Computed values

crystal & symmetry & case & theory & remark & result & experiment \\
\hline
eta-carbide Nb$_{3}$Cr$_{3}$C & - & $\mathrm{Ti_{Cr}}$ (6-fold site), 1 in 12 & r²SCAN & - & lattice parameter along the a axis 11.54 Å; mean distance between the dopant and its 6 nearest neighbours 2.547 Å; change in average atomic volume 1.157 % & - \\
Ga$_{6}$Te$_{3}$SeS$_{2}$ & Cm, no. 8 & two-dimensional crystal, 1 layer & r²SCAN+rVV10+SOC & doubtful: it includes the strain energy of another functional's geometry & formation energy -0.50 eV per atom & - \\
Mg2Al2Se3Te2 & P-3m1 & sheet, 2 layers & LDA & - & electron affinity (EA) 3.14 eV & - \\
HfO2 & P42/nmc & Fe substituting for Hf, 12.5% Fe & HSE & - & lattice parameter along the a axis 3.574 Å; unit-cell parameter c 5.142 Å; mean distance between the dopant and its 4 nearest neighbours 1.848 Å; change in average atomic volume -0.974 % & - \\
Ca4Mg3H14 & P-62m & neutral Ca-on-Mg antisite, 63-atom cell & DD-RSH-CAM & - & calculated widest gap in the density of states around E$_{F}$ 4.956 eV; calculated electronic gap between occupied and empty levels 4.956 eV & - \\
Ti3MoCo2Si3 & Amm2 & - & GGA-PBEsol & - & minimum optical phonon frequency ω$_{min}$ at the Γ point (imaginary modes negative) 144.9 1/cm & - \\
4Hb-tantalum disulfide & P6$_{3}$/mmc, no. 194 & $\mathrm{Rh_{Ta}}$ (site 1 of 2), 1 in 12 & HSE06+D3(BJ) & doubtful: the cells may differ in a second way, such as a distortion that only some of them made, so their differences needn't come from the stated change & energy of substitution 1.64 eV & - \\
Ca$_{2}$ScBiO$_{6}$ (010) surface & P2$_{1}$/c, no. 14 & 8.6 Å film & HSE & - & calculated bandgap energy 2.71 eV & - \\
CaLaPdAu (110) surface & F$\bar{4}$3m, no. 216 & 7.6 Å film & HSEsol+SOC & doubtful: it includes the strain energy of another functional's geometry & E$_{surf}$ 0.86 J/m² & - \\
Fe$_{2}$Co$_{3}$PtNi$_{2}$ & Cmmm, no. 65 & - & PET-OMat-S (machine-learned potential) & - & formation energy -0.08 eV per atom & - \\
ScRuGa & P$\bar{6}$2m, no. 189 & neutral $\mathrm{V_{Sc}}$, 27-atom cell, from the pure elements & HSE & doubtful: it includes the strain energy of another functional's geometry & formation energy E$_{f}$ 3.77 eV & - \\
Hf$_{2}$SnS$_{3}$Se$_{3}$ & P3m1, no. 156 & neutral $\mathrm{Se_{S}}$ (site 1 of 3), 63-atom cell, from the pure elements & PET-MAD-S 1.6+D3(BJ) (machine-learned potential) & - & formation energy E$_{f}$ 0.53 eV & - \\
CsAgPbF6 & P312 & neutral Li interstitial, 27-atom cell & DD-r²SCANH & - & calculated widest gap in the density of states around E$_{F}$ 3.997 eV; calculated electronic gap between occupied and empty levels 3.997 eV; total spin moment per cell 1 μ_B; largest on-site spin moment 0.265 μ_B & - \\
LaTaGe & P4/nmm & Si substituting for Ge, 1 in 8 & r²SCAN & - & average DOS within approximately ±0.4 eV of the Fermi level 0.688 states/eV per atom & - \\
LiFeCl$_{4}$ & I$\bar{4}$, no. 82 & - & GGA-PBEsol & - & net spin moment 0.83 μ_B/atom & - \\
MoTe2 & P-6m2 & - & rVV10 & - & mean atomic volume 28.8 Å^3/atom & MoTe2 (P63/mmc): volume 24.96 Å³/atom (diffraction) \\
FeCu$_{2}$Ga$_{3}$ & P4/mmm, no. 123 & - & GGA-PBEsol & - & average DOS within approximately ±0.4 eV of the Fermi level 0.389 states/eV per atom & - \\
C14 TiCr2 & P63/mmc & - & vdW-DF2 & - & average DOS within approximately ±0.4 eV of the Fermi level 0.843 states/eV per atom & - \\
CoPt4Cu5 & P-1 & (100) surface, 8.5 Å film & HSE & - & calculated bandgap energy 0.00 eV & - \\
ZnCdSn$_{2}$Sb$_{4}$ & I$\bar{4}$, no. 82 & - & WC & - & alloy formation enthalpy from the I$\bar{4}$2d parent compounds ZnSnSb$_{2}$ and CdSnSb$_{2}$ 3.273 meV atom⁻¹ & - \\
Rb$_{4}$PtAs$_{2}$ (11$\bar{2}$0) surface & R$\bar{3}$m, no. 166 & 11.6 Å film & r²SCAN & - & average DOS within approximately ±0.2 eV of the Fermi level 1.022 states/eV per atom & - \\
NiAg$_{2}$Al$_{5}$ (11$\bar{2}$0) surface & R3m, no. 160 & 5.7 Å film & LDA & doubtful: the cells may differ in a second way, such as a distortion that only some of them made, so their differences needn't come from the stated change & vacuum work function 4.32 eV & - \\
LaCu2Sb2S2O4 & I4/mmm & neutral Cu vacancy, 44-atom cell, from the pure elements & PET-OMat-S (machine-learned potential) & doubtful: it includes the strain energy of another functional's geometry & formation energy E$_{f}$ 0.91 eV & - \\
BaGaAl (11$\bar{2}$0) surface & P$\bar{6}$m2, no. 187 & 13.3 Å film & GGA-PBEsol & - & average DOS within approximately ±0.2 eV of the Fermi level 0.796 states/eV per atom & - \\